Simulation summary

a (11$\bar{2}$0)-oriented Ga$_{2}$AlP$_{2}$As surface [P3m1] (d$_{slab}$ = 5.9 Å) was studied in HSE06@PBE, where its computed band gap equals 1.0 eV.
Within HSE06@PBE, a thin (100)-oriented layer of barium hydride chloride (~9 Å thick, outermost Ba replaced by Pb) is found to have a computed band gap of 2.9 eV.
Within LDA, MnFeNi$_{2}$ [I$\bar{4}$m2] is found to have a computed band gap of 0.0 eV.
Within HSE06@PBE, a (010)-oriented SnSi$_{2}$ surface [Imm2] (12.3 Å film with H-terminated surfaces) is found to have a computed band gap of 1.2 eV.
The (100) surface of Z phase (NbCrN) (d$_{slab}$ = 6.0 Å) was studied in r2SCAN, where its computed band gap equals 0.0 eV.
The (001) surface of CsBSe3 [P21/c] (12.2 Å film) was studied in GLLB-SC, where its computed band gap equals 3.0 eV.
Within HSE06@PBE, bismuth selenochloride [Pnma] is found to have a computed band gap of 2.2 eV.
Mo$_{4}$S$_{5}$TeSe$_{2}$ [Pm] was studied in HSE06@PBE, where its computed band gap equals 0.9 eV.
a (11$\bar{2}$0)-oriented ordered Mg$_{0.5}$Hg$_{0.5}$Se surface [R3m] (d$_{slab}$ = 8.6 Å) was studied in PBEsol, where its computed band gap equals 1.4 eV.
a (110)-oriented PtNiGeSi surface [P4mm] (d$_{slab}$ = 7.0 Å) was studied in LDA, where its computed band gap equals 0.0 eV.
Within WC, ordered Ga$_{0.5}$Al$_{0.5}$N [R3m] is found to have a computed band gap of 2.6 eV.
The (110) surface of LiAgTe [F-43m] (11.5 Å film) was studied in PBEsol, where its computed band gap equals 1.1 eV.
NbV5Sn2 [P-4m2] was studied in PBE, where its computed band gap equals 0.0 eV.
Sr3TiMoO8 [R3m] was studied in PBEsol, where its computed band gap equals 2.7 eV.
ordered ThSe$_{1.5}$S$_{1.5}$ [Pm] was studied in rVV10, where its computed band gap equals 1.3 eV.
Within r2SCAN+D3(BJ), a free-standing 2D crystal of ordered GaTe$_{0.5}$Se$_{0.5}$ [Cm] (4L) is found to have a computed band gap of 0.4 eV. When GaTe0.5Se0.5 (alloy, monoclinic, C2/m) is measured, the band gap is 1.8 eV (nanostructure, photoluminescence).
A thin (010)-oriented layer of ordered Zr$_{0.5}$Ti$_{0.5}$Si (~14 Å thick, indexed on the ordered crystal's axes) was studied in PBE, where its computed band gap equals 0.0 eV.
3R-tungsten disulfide was studied in r2SCAN+rVV10, where its computed band gap equals 1.2 eV. Measurements on WS2 (R3m) find an optical gap of 2.07 eV (3R).
Al$_{2}$In$_{2}$P$_{2}$AsSb [Pmm2] was studied in PBE0, where its computed band gap equals 1.9 eV.
Within HSE06@PBE, a (11$\bar{2}$0)-oriented Sn$_{2}$GeSeTe$_{2}$ surface [P3m1] (d$_{slab}$ = 4.3 Å) is found to have a computed band gap of 1.3 eV.
Within PBEsol, the (001) surface of Sc2Pt [Pnma] (16.5 Å film) is found to have a computed band gap of 0.0 eV.
InGaS3 [R3c] was studied in HSE06 (remark: doubtful: the step to a band edge, which was taken from another method's bands, may not hold here), where its computed band gap equals 1.1 eV. Measurements on InGaS3 (P61) find a band gap of 2.73 eV (imaging spectroscopic ellipsometry).
Within r2SCAN, Cs2Au2I5Cl [I4mm] is found to have a computed band gap of 0.4 eV.
a (001)-oriented CaMgO$_{4}$ surface [P2$_{1}$/c] (d$_{slab}$ = 10.3 Å) was studied in HSE06@PBE, where its computed band gap equals 4.9 eV.
Sn$_{2}$SiGeO$_{8}$ [Cmmm] was studied in r2SCANh, where its computed band gap equals 3.1 eV.
In$_{2}$Ga$_{2}$PAs$_{3}$ [C2] was studied in PBE, where its computed band gap equals 0.0 eV.
A free-standing 2D crystal of 3R-molybdenum disulphide (4L) was studied in PBE+D3(BJ), where its computed band gap equals 0.9 eV.
a (11$\bar{2}$0)-oriented SrZrO$_{2}$ surface [R3m] (d$_{slab}$ = 5.5 Å) was studied in LDA, where its computed band gap equals 0.2 eV.
A thin (111)-oriented layer of rubidium sulfide (with a thickness of about 9 Å) was studied in HSE06@PBE, where its computed band gap equals 2.6 eV.
a (110)-oriented RhPtAl$_{2}$ surface [P4/mmm] (d$_{slab}$ = 4.4 Å) was studied in r2SCAN, where its computed band gap equals 0.0 eV.
Within PBE, ScInN2 [P4/mmm] is found to have a computed band gap of 0.6 eV.
The (100) surface of β-Ga2O3 [C2/m] (11.9 Å film) was studied in HSE06@PBE, where its computed band gap equals 4.0 eV. In experiments on bulk Ga2O3 (β, C2/m), the optical gap is 4.7 eV (single crystal, (100) face, UV transmission).